At the B3LYP level, wurtzite AlN (P6_3mc, hexagonal) (-0.5% biaxial strain parallel to (10-10)) shows a calculated minimum direct band gap of 6.058 eV. Experimentally, unstrained AlN (hexagonal, P63mc) has a band gap of 5.9 eV (293 K).
At the rev-vdW-DF2 level, a two-dimensional (2D) nanosheet of GeBiSbTe4 shows a calculated minimum direct band gap of 0.573 eV.
According to DFT (LDA), Sc3Al2InN6 (scandium aluminum indium nitride) (C2/m, monoclinic) (+3% biaxial strain parallel to (001)) has a calculated minimum direct band gap of 0.694 eV.
At the LAK level, a two-dimensional (2D) nanosheet of SnZnSSe (in the unit cell of SnCdSSe) shows a calculated minimum direct band gap of 0.966 eV.
At the DFT-HSE06 level, Sr2AgO6I (Fm-3m, cubic) (in the unit cell of Ba2AgO6I) shows a calculated minimum direct band gap of 0.985 eV.
According to DFT-PBE, Zn6CN2Te (Pmn2_1, orthorhombic) (+3.6% biaxial strain parallel to (100)) has a calculated minimum direct band gap of 0.522 eV.
At the DFT-PBE level, HfGeO4 (I4_1/a, tetragonal) (uniaxially strained by +2.25% along [110]) shows a calculated minimum direct band gap of 3.928 eV.
According to HSE06@PBE, InGaAlN3 (indium gallium aluminum nitride) (P3m1, trigonal) (uniaxially strained by +2.4% along [11-20]) has a calculated minimum direct band gap of 1.812 eV.
According to revPBE, ordered Hf0.5Zr0.25Ti0.25O2 (P-4m2, tetragonal) has a calculated minimum direct band gap of 2.590 eV.
At the GW (G0W0 from PBE) level, ordered Mg0.5Hg0.5Se (P3m1, trigonal) (uniaxially strained by -1.5% along [1-100]) shows a calculated minimum direct band gap of 0.790 eV.
At the PBE0@PBE level, Ba2LaTaO6 (barium lanthanum tantalum oxide) (R-3, rhombohedral) shows a calculated minimum direct band gap of 6.240 eV.
At the HSE06@PBE level, ordered Hf0.5Zr0.5Se2 (Pc, monoclinic) (-1% biaxial strain parallel to (010)) shows a calculated minimum direct band gap of 1.848 eV.
According to PBE+D3(BJ), Cs2SnI6 (cesium tin iodide) (Fm-3m, cubic) (uniaxially strained by +1% along [111]) has a calculated minimum direct band gap of 0.273 eV.
According to DFT-PBEsol, weberite-type Y3TaO7 (C222_1, orthorhombic) (+3% biaxial strain in (001), no Poisson relaxation) has a calculated minimum direct band gap of 3.638 eV.
At the HSEsol level, VCoSi (vanadium cobalt silicide) (F-43m, cubic) (+3% biaxial strain in (001), no Poisson relaxation) shows a calculated minimum direct band gap of 1.757 eV.
At the rSCAN level, YSc6N7 (yttrium scandium nitride) (R-3m, rhombohedral) shows a calculated minimum direct band gap of 1.145 eV.
At the RPBE level, ordered Sn0.25Si0.75 (R3m, rhombohedral) shows a calculated minimum direct band gap of 0.288 eV.
At the optB88-vdW level, Rb2ScAgBr6 (Fm-3m) (+4.5% biaxial strain in the (111) plane) shows a calculated minimum direct band gap of 2.805 eV.
According to DFT-PBE, Cd2ZnSe3 (cadmium zinc selenide) (Imm2, orthorhombic) has a calculated minimum direct band gap of 0.743 eV. Experiment gives Cd2ZnSe3 (alloy, P63mc) a band gap of 1.99 eV (295 K, photoluminescence).
According to HSE06@PBE, ZnAl6SnN8 (zinc aluminum tin nitride) (Pm, monoclinic) (uniaxially strained by -4.5% along [010]) has a calculated minimum direct band gap of 3.363 eV.
According to rVV10, 2H-WTe2 has a calculated minimum direct band gap of 0.893 eV.
At the PBE0 level, ordered Hg0.5Zn0.5Se0.5Te0.5 (R3m, rhombohedral) shows a calculated minimum direct band gap of 0.771 eV.
At the r2SCAN+rVV10 level, ordered Mg0.5Zn0.5O (Cm, monoclinic) shows a calculated minimum direct band gap of 2.184 eV. Experiment gives Mg0.5Zn0.5O (alloy, P63mc) a band gap of 4.5 eV (film).
According to GW (G0W0 from PBEsol), Ga2AlB3N6 (P3m1, trigonal) has a calculated minimum direct band gap of 4.097 eV.
At the HSE06@PBE level, InAl5N6 (indium aluminum nitride) (P3m1, trigonal) shows a calculated minimum direct band gap of 2.767 eV.
According to PBE+D3(BJ)+SOC, wurtzite GaN (P6_3mc, hexagonal) (uniaxially strained by -2% along [0001]) has a calculated minimum direct band gap of 2.108 eV. Experiment gives unstrained GaN (hexagonal, P63mc) a band gap of 3.4 eV.
At the DFT-HSE06 level, Ba3In2O6 (barium indium oxide) (I4/mmm, tetragonal) (uniaxially strained by -1.2% along [001]) shows a calculated minimum direct band gap of 2.783 eV.
According to HSE06@PBE, Ga3Al3AsP5 (P1) (at 1 GPa) has a calculated minimum direct band gap of 2.294 eV.
At the r2SCAN+D3(BJ) level, GaB5N3P3 (Amm2) shows a calculated minimum direct band gap of 0.760 eV.
At the HSE06@PBE level, ordered Ga0.5Al0.5Sb (P3m1, trigonal) shows a calculated minimum direct band gap of 0.791 eV.
According to DFT-PBE, Al2Ga2PAs3 (R3m) has a calculated minimum direct band gap of 0.959 eV.
At the SCAN level, CaB2PtO6 (R-3, rhombohedral) (+0.5% biaxial strain parallel to (10-10)) shows a calculated minimum direct band gap of 2.983 eV.